Task: estimate the r²SCAN+U result for monoclinic trinickel bis(arsenate).
Answer: atomic volume 10.8 Å³/atom
In the lab, Ni3(AsO4)2 (P21/c) shows a volume of 10.79 Å³/atom (diffraction).